First-principles data

MS2 gives ScCu2 in I4/mmm a volume per atom of 15 Å^3/atom.

vdW-DF3-opt2 predicts that orthorhombic Rh2Si in Pnma has a lattice constant a of 5.428 Å, a length of lattice vector b of 3.943 Å and a unit cell dimension c of 7.411 Å. As measured, it has a = 5.41, b = 3.93, c = 7.38 Å (X-ray diffraction, on the paper's own axes).